Simulation summary

Task: estimate the r2SCAN meta-GGA result for CaPdZnGa₂ (I-4m2) (at 2.5 GPa).
Answer: DOS within ~0.2 eV of E_F 0.431 states/eV per atom

Task: estimate the r2SCAN meta-GGA result for Sc₆CN₂ (C2/m).
Answer: bulk modulus 101 GPa

Task: estimate the r2SCAN meta-GGA result for cobalt digermanide (CoGe₂) (Cmce) (-2% uniaxial strain along [100]).
Answer: DOS within ~0.4 eV of E_F 0.393 states/eV per atom, strain energy per atom 3.808 meV atom⁻¹ and uniaxial stress (+ tensile, − compressive) -4.180 GPa

Q: What does r2SCAN meta-GGA give for Ga2S2Te (I41md) (-0.5% uniaxial strain along [100])?
A: The strain energy per atom is 0.168 meV atom⁻¹ and the uniaxial stress (+ tensile, − compressive) is -0.310 GPa.

Task: estimate the r2SCAN+D3(BJ) result for CClAs (I4mm) (at 1.5 GPa).
Answer: calculated E_g (direct) 2.756 eV

Task: estimate the r2SCAN50 result for 1T-Li₂NiO₂ (spins parallel).
Answer: maximum local spin moment 1.794 Bohr magnetons

Q: What does MACE-MPA-0 (machine-learned potential) give for Ru₂Co₄Ni (R3m)?
A: The C44 is 110.5 GPa, the VRH Poisson's ratio is 0.268, the longitudinal acoustic velocity (polycrystalline average) is 6.282 km/s, the isotropic aggregate V_S is 3.536 km/s and the elastic Debye temperature θ_D is 511.2 K.

Task: estimate the r2SCAN meta-GGA result for MoPt₅Cu₄ (P4/mmm) (+2% biaxial strain in the (001) plane).
Answer: unit-cell parameter a 2.820 Å, unit-cell edge length c 17.52 Å, D_calc 15.79 g/cm^3, average nearest-neighbour interatomic distance 2.641 Å, minimum distance from Mo to its nearest neighbors 2.737 Å and longest Mo bond length in the first coordination shell 2.820 Å

Task: estimate the DFT (PBEsol) result for TiZr₁₅ (Pm-3m).
Answer: DOS within ~0.4 eV of E_F 1.772 states/eV per atom

Task: estimate the r2SCAN meta-GGA result for Sr2NCl (R-3m) (remark: without LO-TO splitting).
Answer: ω_max(Γ) 394 1/cm

Task: estimate the DFT (PBEsol) result for CaCl2-type tin dioxide (Pnnm).
Answer: calculated bandgap energy 0.88 eV
Experiment gives SnO2 (rutile, P42/mnm) a band gap of 3.7 eV (0 K).

Task: estimate the r2SCAN+D3(BJ) result for C₂H₆Mg (P2₁/c) (remark: doubtful).
Answer: hole effective mass (harmonic mean over directions) 2.542 m_0

Q: What does r2SCAN meta-GGA give for Cd₃Hg₅S₇Se (P3m1) (remark: doubtful)?
A: The formation enthalpy is -0.42 eV/atom.

Q: What does SCAN+rVV10 give for MoO3 (P6/mmm)?
A: The DOS within ~0.2 eV of E_F is 0.149 states/eV per atom.

Task: estimate the MEAM (force field) result for PtCu (C2/m).
Answer: volume per atom 13.6 Å³/atom

Q: What does DFT (PBEsol) give for LaCu₂BiO₂Te₂ (Cmm2) (Cmm2 order) (remark: doubtful: it relaxed to a cell whose proportions differ from the given one's by over 8%)?
A: The formation enthalpy is -1.26 eV/atom.

Q: What does r2SCAN meta-GGA give for ZnZr3C2 (P63/mmc)?
A: The DOS within ~0.4 eV of E_F is 0.490 states/eV per atom.

Q: What does HSE06 hybrid DFT give for Sr3Ta2O3S4 (P63)?
A: The formation enthalpy is -2.26 eV/atom.

Task: estimate the DFT (PBEsol) result for Ag₃TlHfS₄ (P-43m).
Answer: volume per atom 25.9 Å³/atom

Q: What does MACE-MPA-0 (machine-learned potential) give for Ni₇Ga (I4/mmm)?
A: The lowest optical phonon frequency at Γ (imaginary shown as negative) is 133.4 1/cm.

Q: What does DFT (PBEsol) give for CeMnOTe₂ (C2/m)?
A: The D_calc is 7.450 g/cm^3, the average nearest-neighbour interatomic distance is 2.439 Å, the unit-cell parameter a is 11.82 Å, the unit cell dimension b is 3.999 Å, the unit-cell edge length c is 8.803 Å and the β angle of the conventional unit cell is 92.61 °.

Q: What does r2SCAN meta-GGA give for Pb₅S₂Se₂Te (R3m)?
A: The calculated bandgap energy is 0.74 eV.

Q: What does PET-OMat-S (machine-learned potential) give for WAu₅ (Cmmm)?
A: The volume per atom is 17.6 Å³/atom.

Task: estimate the DFT (PBEsol) result for LiTiSe2 (R-3m).
Answer: DOS within ~0.2 eV of E_F 0.588 states/eV per atom, ⟨v_F⟩ 3.087 10⁵ m/s, spin polarization P close to the Fermi level 13.85 % and maximum local spin moment 0.218 Bohr magnetons

Task: estimate the HSE06 hybrid DFT result for manganese tribromide (MnBr₃) (R-3) (spins alternating (10-10) planes).
Answer: calculated bandgap energy 1.38 eV

Q: What does r2SCAN meta-GGA give for SrSn₂Te₃ (P-3m1)?
A: The elastic Debye temperature θ_D is 213.7 K.

Q: What does WC give for MnCo₂In (Fm-3m)?
A: The net magnetic moment μ is 1.13 μB/atom.

Task: estimate the DFT (PBEsol) result for Mn₂ZnC (R-3m).
Answer: formation enthalpy -0.05 eV/atom

Q: What does r2SCAN meta-GGA give for Zr₃B₂ (P4/mbm)?
A: The DOS within ~0.2 eV of E_F is 1.002 states/eV per atom.

Task: estimate the rVV10 result for C₁₂H₁₂Br₄CuN₂ (P-1).
Answer: volume per atom 12.2 Å³/atom
Experimentally, C12H12Br4CuN2 (P-1) has a volume of 12.62 Å³/atom (120 K, diffraction).

Task: estimate the PET-OMat-S (machine-learned potential) result for HfSc₂Cu (P4/mmm).
Answer: lowest optical phonon frequency at Γ (imaginary shown as negative) 103.3 1/cm

Q: What does optB88-vdW give for zinc-blende gallium antimonide (-2.4% biaxial strain in the (001) plane) (remark: without LO-TO splitting)?
A: The ω_max(Γ) is 217 1/cm.
Experiment gives GaSb (F-43m) a highest zone-centre phonon of 226 cm⁻¹ (by Raman scattering, on a bulk sample).